crystal	space group	system	theory	remark	result	expt.
CdHg2SeTe2	Cmc21	(100) surface, 13.5 Å film	DFT-r2SCAN	-	calculated energy gap 1.03 eV	-
ordered Hf1.5Ti0.5IrAl8	I4mm, tetragonal	-	DFT-PBEsol	-	atomic volume 16.5 Å^3/atom	-
WCr3	Fm-3m, cubic	-	DFT-r2SCAN	doubtful	mean Fermi velocity ⟨vF⟩ 3.169 10⁵ m/s	-
HfNi2Si2	I4/mmm	In substituting for Si, 1 in 10	DFT-PBEsol	-	substitution energy 2.63 eV	-
WN2	Fd-3m	-	r2SCAN+rVV10	-	calculated largest gap near EF 0.966 eV; calculated energy of the lowest unoccupied state relative to the highest occupied state 0.966 eV	-
CdSn7O8	P4mm	-	r2SCAN+D3(BJ)	-	unit cell dimension a 3.804 Å; unit-cell parameter c 18.86 Å	-
Ta8Cr (110) surface	I4/mmm, tetragonal	film thickness 20.6 Å	DFT-r2SCAN	-	mean nearest-neighbour distance 2.753 Å; slab thickness between the outermost nuclei 18.37 Å; shortest nearest-neighbor distance 2.608 Å	-
Zr3Fe2Au	-	(101) slab, thickness ≈ 9 Å, indices referred to the ordered cell, Co substituted for the outermost Fe	DFT-HSE06	-	magnetic moment 0.23 μ_B/atom	-
Ca5As4P4	C2/m, monoclinic	-	r2SCAN+D3(BJ)	-	formation enthalpy -1.08 eV per atom	-
PdAu4In	C2/m, monoclinic	neutral vacant gold site (next to 7 Au, 3 In and 2 Pd), 36-atom host supercell	DFT-HSE06	-	mean density of states in a window of roughly ±0.4 eV centred on EF 0.262 states/eV per atom	-
Sn5Ge7	P3	Ga substituting for Sn (next to 1 Ge and 3 Sn), 1 in 15	r2SCAN+SOC	doubtful: it includes the strain energy of another functional's geometry	substitution energy -0.19 eV	-
TlMnCl3 (thallium manganese chloride)	Pnma, orthorhombic	-	DFT-HSE06	-	unit cell dimension a 9.149 Å; b-axis length 3.865 Å; unit-cell parameter c 14.90 Å; ρ_calc 4.611 g/cm3; mean nearest-neighbour distance 2.650 Å; shortest nearest-neighbor distance 2.449 Å	TlMnCl3 (phase not stated): density 4.74 g/cm³ (297 K, immersion in n-dodecane)
KSrSb	P63/mmc	(10-10) surface, 10.0 Å film	mTASK	-	conduction band minimum below the vacuum level 0.86 eV	-
Sr2CdAs2	Cmc21	(100) surface, 8.8 Å film	DFT-HSE06	-	mean nearest-neighbour distance 2.810 Å; slab thickness between the outermost nuclei 7.144 Å; shortest nearest-neighbor distance 2.622 Å	-
Pd2Ag5	C2/m	-	MS1	-	mean density of states in a window of roughly ±0.4 eV centred on EF 0.289 states/eV per atom	-
ScSbSeTe2	C2/m	-	r2SCAN+D3(BJ)	-	formation enthalpy -0.94 eV per atom	-
Pd4Sn	Fdd2, orthorhombic	neutral antisite palladium on the tin sublattice, 30-atom host supercell, Pd-rich regime	DFT-HSE06	doubtful: it includes the strain energy of another functional's geometry	E_f -0.20 eV	-
BaLa2ZnO5	I4/mcm, tetragonal	calcium-for-barium substitution, 1 out of 4	M06-HF	-	calculated largest gap near EF 11.66 eV; calculated energy of the lowest unoccupied state relative to the highest occupied state 11.66 eV	BaLa2ZnO5 (I4/mcm): optical gap 4.7 eV (roughly, from a Tauc plot for an indirect gap, at an unstated temperature, by diffuse reflectance, on a powder)
Pd3Cu5	Cmmm, orthorhombic	neutral vacant palladium site (next to 10 Cu and 2 Pd), 32-atom host supercell	DFT-HSE06	-	mean density of states in a window of roughly ±0.4 eV centred on EF 0.232 states/eV per atom	-
FeCo5 (010) surface	Cmmm, orthorhombic	film thickness 15.8 Å	SevenNet-0 (machine-learned potential)	-	surface energy γ 2.10 J m⁻²	-
BeZn3Te2S2	Cmm2, orthorhombic	-	DFT (LDA)	-	incompressibility 71 GPa	-
Mg3Pd	P63cm, hexagonal	neutral vacant palladium site, 24-atom host supercell, Mg-rich regime	DFT (LDA)	-	E_f 0.64 eV	-
ErAgTe2	P-421m	-	DFT-r2SCAN	-	formation enthalpy -1.14 eV per atom	-
Ir8Al7Co	I4/mmm, tetragonal	near configuration	HISS	-	mean density of states in a window of roughly ±0.4 eV centred on EF 0.077 states/eV per atom; spin polarisation in the vicinity of the Fermi level 4.62 %; total spin moment ms of the cell 5.569 μB; maximum local spin moment 2.469 μB	-